Simulation summary

compound	symmetry	system	theory	remark	result	observed
LaGa2Al2	I4/mmm	-	DFT-HSE06	-	mean density of states in a window of roughly ±0.2 eV centred on E<sub>F</sub> 0.375 states/eV per atom	-
MgAg2SnTe4	I-4	-	DFT-r2SCAN	without LO-TO splitting	highest phonon wavenumber at q = 0 (without LO–TO splitting) 246 cm-1	-
K3InNb2O8	P-3m1	-	MACE-MPA-0 (machine-learned potential)	without LO-TO splitting	highest phonon wavenumber at q = 0 (without LO–TO splitting) 854 cm-1	-
Co<sub>2</sub>CuAl<sub>3</sub>	Cmmm	-	r2SCAN+rVV10	-	theoretical energy band gap 0.00 eV	-
Li2AlGaSe4	I-4	-	DFT-HSE06	-	lowest optical phonon frequency at Γ (imaginary shown as negative) 78.96 cm-1	-
Ga<sub>6</sub>P<sub>2</sub>As<sub>3</sub>Sb	P-4m2	-	DFT-HSE06	-	volume per atom 23.0 Å3/atom	-
ScIrCoO6	P312	on the lattice of LaIrCoO6	DFT-PBEsol	-	magnetic moment per atom 0.32 μ_B/atom	-
delafossite AgInO<sub>2</sub>	-	+1.2% uniaxial strain along [1-100]	GW (G0W0 from r2SCAN)	-	theoretical min. direct gap 2.502 eV	unstrained AgInO2 (3-layer polytype, R-3m): smallest direct gap 3.0 eV (powder, diffuse reflectance)
ScAl<sub>2</sub>N<sub>3</sub>	Imm2	-	MS2	doubtful: it includes the strain energy of another functional's geometry	E<sub>form</sub> -1.50 eV per atom	-
CdHe<sub>2</sub>SnF<sub>6</sub>	Fm-3m	-	DFT-HSE06	-	theoretical energy band gap 6.19 eV	-
CaLa3Al8	P3m1	-	PET-MAD-S 1.6 (machine-learned potential)	-	volume per atom 22.4 Å3/atom	-
ordered LaYP<sub>0.5</sub>Sb<sub>0.5</sub>Bi	P2/m	-2.4% biaxial strain in the (100) plane	DFT-HSE06	-	mean density of states in a window of roughly ±0.2 eV centred on E<sub>F</sub> 0.092 states/eV per atom; total energy per atom referenced to zero strain 11.91 meV atom⁻¹; mean in-plane normal stress in the tension-positive convention -2.590 GPa	-